Calculated properties

RuP4O11 in P-1 by r2SCAN+rVV10 -> net magnetization 0.00 μ_B/atom
SrLaCdNbO6 in P2_1 by HSE06 -> net magnetization 0.00 μ_B/atom
AgCo3O6 in Cmcm by r2SCAN (remark: the magnetic order is undecided) -> net magnetization 0.20 μ_B/atom
MnSn(BO3)2 in R-3 by r2SCAN+U -> net magnetization 0.00 μ_B/atom [experimental value: saturation moment per atom 0.502 μB (powder, in a saturating field, 1.8 K, saturation magnetization in fields up to 14 T)]
TlY2BiO7 in C2221 by r2SCAN -> net magnetization 0.00 μ_B/atom
ScPtP in P-62m by r2SCAN -> net magnetization 0.00 μ_B/atom
SrCa2SbBO3 in P63/mmc by r2SCAN -> net magnetization 0.00 μ_B/atom
La3ScO in Pm-3m by r2SCAN+rVV10 -> net magnetization 0.00 μ_B/atom